Calculations on fluorite-type platinum dialuminide [Fm-3m] (biaxial ε∥ = +2%, (001) plane) with RPBE yield a lowest Γ-point phonon frequency excluding acoustic modes (imaginary reported as negative) of 213.7 cm-1.
With PBEsol, we obtain for nickel a total magnetic moment per atom of 0.67 Bohr magnetons per atom. In experiments on Ni (Fm-3m), the saturation moment per atom is 0.6 μB (bulk value).
Calculations on cubic SrNbO3 with PBE yield a B0 of 174 GPa.
With PBEsol, we obtain for tetragonal ScTiN2 [P4mm] a V/N of 10.2 A^3/atom.
With r2SCAN, we obtain for CoAgAl2 [P4/mmm] a total magnetic moment per atom of 0.15 Bohr magnetons per atom.
Calculations on tetragonal SrBaTi2O6 [P4/mmm] (biaxial ε∥ = -2%, (001) plane) with r2SCAN+D3(BJ) yield a V/N of 11.9 A^3/atom.
With rev-vdW-DF2, we obtain for rhombohedral cobalt metastannate [R-3] (remark: not the ground state) a largest on-site spin moment of 2.533 μ_B.
Calculations on LaYAl2S6 [R32] (+2.4% biaxial strain in the (0001) plane) with HSE06@PBE yield a computed band gap of 2.40 eV.
Calculations on tetragonal Ga2Al3P5 [I-4m2] with HSE06 yield a computed minimum direct band gap of 2.341 eV.
Calculations on Si2CGe [R3m] (+1% uniaxial strain along [0001], other dimensions held) with PBEsol yield a computed band gap of 0.00 eV.
With PBE, we obtain for orthorhombic La2Ni5Cu5 [Amm2] (biaxial ε∥ = -3%, (001) plane) a unit-cell parameter a of 7.881 Å, a lattice parameter b of 4.931 Å, a unit-cell parameter c of 9.031 Å, a D_calc of 8.413 g/cc, an average nearest-neighbour interatomic distance of 2.517 Å and a distance from nickel to the closest atom in its first coordination shell of 2.438 Å.
Calculations on orthorhombic Fe2PtNi [Cmmm] (biaxial ε∥ = -3%, (010) plane) with PBEsol yield a unit-cell parameter a of 4.983 Å, a lattice parameter b of 7.544 Å, a unit-cell parameter c of 2.534 Å, a D_calc of 12.74 g/cc, an average nearest-neighbour interatomic distance of 2.491 Å and a distance from iron to the closest atom in its first coordination shell of 2.491 Å.
With r2SCAN, we obtain for monoclinic ZnSnSi2O7 [C2] a hole effective mass (harmonic mean over directions) of 1.790 m0.
Calculations on B1 lithium hydride with SCAN yield a Voigt–Reuss–Hill shear modulus of 43.32 GPa, an E_VRH of 92.85 GPa, an elastic stiffness constant C11 of 82.52 GPa, an elastic stiffness constant C12 of 12.93 GPa and an elastic stiffness constant C44 of 50.15 GPa. Experiment gives it a shear modulus of 35.6 GPa (polycrystal, 298 K, 7Li isotope, ultrasound), a Young's modulus of 77.6 GPa (powder, ultrasonic pulse-echo), a C11 of 63.6 GPa (single crystal, ultrasonic sound velocity), a C12 of 14.85 GPa (single crystal, 298 K, natural Li isotopes, adiabatic) and a C44 of 46.37 GPa (B1, single crystal, 298 K).
With r2SCAN, we obtain for trigonal Hf3Nb3C4 [P3m1] (P = 7.5 GPa) a V/N of 13.7 A^3/atom.
With PBEsol, we obtain for ZrNbMoN3 [P21/m] (-1% uniaxial strain along [001]) a unit-cell parameter a of 5.133 Å, a lattice parameter b of 5.534 Å, a unit-cell parameter c of 5.104 Å, a D_calc of 8.471 g/cc, an average nearest-neighbour interatomic distance of 2.173 Å and a distance from nitrogen to the closest atom in its first coordination shell of 2.155 Å.